Computed values

[r2SCAN] Hf2NbMn3 intermetallic (P4/mmm): cell volume per atom = 15.6 Å³/atom
[r2SCAN] ordered Hf1.5Ti0.5VSi2Ge (Pmm2): cell volume per atom = 15.8 Å³/atom
[r2SCAN] ZrRu2Ge2 (I4/mmm): cell volume per atom = 16.6 Å³/atom
[rev-vdW-DF2] CoPtSe4 (C2/m): cell volume per atom = 19.1 Å³/atom
[SevenNet-l3i5 (machine-learned potential)] Ba3CdPb2Sr2Te8 (C2/m): cell volume per atom = 38.9 Å³/atom
[r2SCAN] Zr4NiZn3 (P4/mmm): cell volume per atom = 17.8 Å³/atom
[optB88-vdW] gold fluoride AuF2 (Cmce) (remark: doubtful: the cell isn't fully relaxed): cell volume per atom = 15.8 Å³/atom
[LDA+SOC] BrRhTe (P3m1): cell volume per atom = 23.5 Å³/atom
[SevenNet-l3i5 (machine-learned potential)] AsS2Y3 (Immm): cell volume per atom = 22.4 Å³/atom
[r2SCAN+D3(BJ)] SeS3 (P1): cell volume per atom = 25.7 Å³/atom
[PBEsol] GdOs2 intermetallic (P63/mmc): cell volume per atom = 17.7 Å³/atom; vs observed: volume 18.05 Å³/atom (diffraction)
[PET-MAD-S 1.6 (machine-learned potential)] Ra2TlTaO6 (Fm-3m): cell volume per atom = 15.8 Å³/atom
[SevenNet-l3i5 (machine-learned potential)] ordered TaRhGa0.5Al0.5 (Amm2): cell volume per atom = 15.8 Å³/atom
[r2SCAN] Al2CuGaIrNi (I4mm): cell volume per atom = 12.8 Å³/atom
[PBEsol] tetragonal SrTiO3 (I4/mcm): cell volume per atom = 11.8 Å³/atom; vs observed: volume 11.84 Å³/atom (diffraction)
[PET-MAD-S 1.6 (machine-learned potential)] ZrTiAs2 (P63mc): cell volume per atom = 18.9 Å³/atom